First-principles data

NiNaF₄ (Cmc2₁, #36) was studied in r2SCAN+U, where its ΔEf equals -2.3 eV per atom.

Within PBE, In₆Rh₇Er₄ (Im3̄m, #229) is found to have a ΔEf of -0.6 eV per atom.

LiF (Fm-3m) was studied in PBEsol, where its ΔEf equals -3.0 eV per atom. Measurements on LiF (Fm-3m) find a formation enthalpy of -147.1 kcal/mol (NaCl type, 298 K).

WCs₂Se₄ (Fd3̄m, #227) was studied in r²SCAN, where its ΔEf equals -0.9 eV per atom.

Within PBE, NaBF₄ (Cmcm, #63) is found to have a ΔEf of -3.0 eV per atom. Experiment gives it a formation enthalpy of -1774 kJ/mol (single crystal, 298 K).

NbCuI₆ (P1, #1) was studied in r2SCAN+rVV10, where its ΔEf equals -0.4 eV per atom.

AgPtCs (P6₃/mmc, #194) was studied in r²SCAN, where its ΔEf equals 0.2 eV per atom.

AlV₄ (I4/mmm, #139) (nonmagnetic calculation) was studied in r²SCAN, where its ΔEf equals -0.1 eV per atom.

YRhPt2 (P4/mmm) was studied in r²SCAN, where its ΔEf equals -0.9 eV per atom.

Within r2SCAN+rVV10, Mn₂CrRb₃P₃ (C2/m, #12) is found to have a ΔEf of -0.6 eV per atom.

Within r²SCAN, PbIrRh₃Dy (R3m, #160) is found to have a ΔEf of -0.4 eV per atom.

Al₃Mo (Immm, #71) (nonmagnetic calculation) was studied in r²SCAN, where its ΔEf equals -0.3 eV per atom.

Within r²SCAN, TiNb (P21/m) is found to have a ΔEf of 0.0 eV per atom.

LuTlTeSe (P2₁/m, #11) was studied in r2SCAN+rVV10, where its ΔEf equals -1.4 eV per atom.

BaSb₂ (P2₁/m, #11) was studied in PBE, where its ΔEf equals -0.7 eV per atom.

PtAl2 (I4/mcm) was studied in r²SCAN, where its ΔEf equals -0.7 eV per atom. Measurements on PtAl2 (Fm-3m) find a formation enthalpy of -252 kJ/mol, or -0.8706 eV/atom (quoted from the de Boer and Pretorius compilations).

Within PBE, BaSiF₆ (R3̄m, #166) is found to have a ΔEf of -3.5 eV per atom. In experiments on BaSiF6 (R-3m), the formation enthalpy is -2894 kJ/mol (298 K).

SrClF (R-3m) was studied in r2SCAN+rVV10, where its ΔEf equals -3.5 eV per atom.

Eu2Al3Sn3 (Pmmm) was studied in r²SCAN, where its ΔEf equals -0.3 eV per atom.

Sn₃Ti₂Sc₃ (P6₃/mcm, #193) was studied in r²SCAN, where its ΔEf equals -0.6 eV per atom.

Pt₉Ca₂B₅ (P6̄m2, #187) was studied in r²SCAN, where its ΔEf equals -0.6 eV per atom.

Within r2SCAN+rVV10, SrLuMgInSe5 (Cmc21) is found to have a ΔEf of -1.6 eV per atom.

Cu3BO3 (R32) was studied in r²SCAN, where its ΔEf equals -1.0 eV per atom.

AlBeLi₂H₆ (P3̄, #147) was studied in r²SCAN, where its ΔEf equals -0.1 eV per atom.